Computed values

Task: estimate the HISS result for ZnTiO$_{3}$ (space group Cmc2$_{1}$) (remark: doubtful: it includes the strain energy of another functional's geometry).
Answer: E − E(R$\bar{3}$) 58.80 meV/atom

Q: What does HSE06 give for GaIn$_{4}$As$_{3}$Bi$_{2}$ (space group R3m) (at the lattice parameters of GaIn$_{4}$As$_{3}$Sb$_{2}$)?
A: The computed band gap is 0.00 eV.

Q: What does RPA@r²SCAN give for KN$_{3}$ (space group R$\bar{3}$m)?
A: The formation energy is 0.00 eV/atom.
In experiments on KN3 (I4/mcm), the formation enthalpy is -0.33 kcal/mol.

Task: estimate the PBEsol result for SrLuO$_{4}$ (space group Cm).
Answer: volume per atom 13.9 A^3/atom

Task: estimate the PET-OMAD-S (machine-learned potential) result for CaPdBi (space group F$\bar{4}$3m).
Answer: longitudinal wave speed c$_{L}$ in a polycrystal 3.468 km/s, polycrystalline transverse sound velocity 1.853 km/s and Debye temperature from elastic constants 210.9 K

Task: estimate the r2SCAN result for WZ AlAs.
Answer: elastic tensor component C$_{44}$ 36.04 GPa, highest Gamma-point phonon wavenumber of the calculated cell 368.1 1/cm, Poisson's ratio (Voigt–Reuss–Hill average) 0.259, longitudinal wave speed c$_{L}$ in a polycrystal 6.040 km/s, polycrystalline transverse sound velocity 3.447 km/s and Debye temperature from elastic constants 401.7 K
Experimentally, AlAs (F-43m) has a Poisson's ratio of 0.27 and a longitudinal speed of sound of 5.7 km/s (approximate, derived from GaAs/AlAs superlattice line frequencies with elastic model, along growth axis, Raman folded acoustic phonons). Experimentally, AlAs (cubic, F-43m) has a Debye temperature of 417 K (300 K).

Task: estimate the HSE12s result for rhombohedral MoB$_{2}$ (at 5 GPa).
Answer: volume per atom 8.8 A^3/atom
Experiment gives MoB2 (P6/mmm) at ambient pressure a volume of 8.36 Å³/atom (diffraction).

Q: What does r²SCAN+rVV10+SOC give for PbSn$_{2}$ZnSe$_{4}$ (space group Cm)?
A: The volume per atom is 27.7 A^3/atom.